Calculated properties

scattering in proportion to the density of states in r²SCAN run on PbGeTe2 (R3m, #160), temperature: 300, doping: 19 finished: Seebeck coefficient α at room temperature for 10¹⁹ cm⁻³ electron doping with relaxation time τ ∝ 1/DOS = -199 μV K⁻¹, Seebeck coefficient α at nh = 10¹⁹ cm⁻³ and T = 300 K with relaxation time τ ∝ 1/DOS = 278 μV K⁻¹
r²SCAN+rVV10 run on CaTiN2 (P4/nmm) finished: magnetic moment per atom = 0.00 μ_B/atom
r2SCAN run on CoBe2 (I4/mmm, #139) finished: incompressibility = 179 GPa, G = 125 GPa, Young's modulus E = 304 GPa
r2SCAN run on Li2RhSb (F-43m, #216) finished: magnetic moment per atom = 0.00 μ_B/atom
r²SCAN+rVV10 run on Cs2AgLaCl6 (Fm-3m, #225) finished: magnetic moment per atom = 0.00 μ_B/atom
PBEsol, at 300 K with vibrations run on Gd3Co7Ni2B6 (Cmmm, #65) finished: PBEsol volume at room temperature including vibrational effects = 10.77 Å³ per atom
PBEsol with the coupling to phonons run on ThGa2 (I41/amd, #141) finished: Sommerfeld constant γ = 0.75 mJ/(mol K²)
r2SCAN run on BiAl(BO3)2 (C2, #5) finished: density = 4.36 g cm⁻³, formation energy with respect to competing phases = 26 meV per atom, cohesive energy = 5.99 eV atom⁻¹
r²SCAN, harmonic run on HoPd2Pb (Fm-3m) finished: softest optical mode frequency at the Γ point (r2SCAN, negative for an unstable mode) = 58 cm^-1, max. phonon frequency at q = 0 (r2SCAN, without NAC) = 118 cm^-1, r2SCAN frequency of the softest cell-doubling mode (imaginary shown as negative) = 21 cm^-1, r2SCAN most negative phonon frequency (0 if no imaginary modes) = 0 cm^-1, highest r2SCAN phonon frequency = 131 cm^-1, r2SCAN phonon frequency averaged over all modes = 82 cm^-1
r2SCAN run on CaAl2O4 (C2, #5) finished: formation energy per atom = -3.29 eV atom⁻¹; vs measured: CaAl2O4 (P21/c): formation enthalpy = -556.18 kcal/mol (298 K)
r2SCAN run on LiTiIn2 (Cmmm, #65) finished: highest magnetic moment on any atom = 0.71 μ_B, net magnetization = 0.00 T, modulus of the electron spin polarization P(EF) = 0.0 %, lowest energy among non-FM spin configurations, referenced to FM = -8 meV per magnetic atom
r²SCAN+rVV10 run on RbHgScSe3 (Cmcm, #63) finished: static dielectric constant κ = 24.3
r²SCAN+rVV10 run on Ir3Te5Se (P31m, #157) finished: density = 10.11 g cm⁻³, formation energy with respect to competing phases = 61 meV per atom, cohesive energy = 4.52 eV atom⁻¹, electronic DOS g(EF) = 0.58 per eV per atom
PBEsol, Reuss's bound at 300 K run on TcSiP (Cm) finished: Reuss-averaged bulk modulus at room temperature (PBEsol) = 195 GPa
r²SCAN+rVV10 run on LaAsS (Pnma) finished: volume per atom = 23.7 Å³ per atom
r²SCAN+rVV10 run on CrCl3 (P63/mcm, #193) finished: volume per atom = 23.2 Å³ per atom; vs measured: CrCl3 (P3212): volume = 22.60 Å³/atom (diffraction)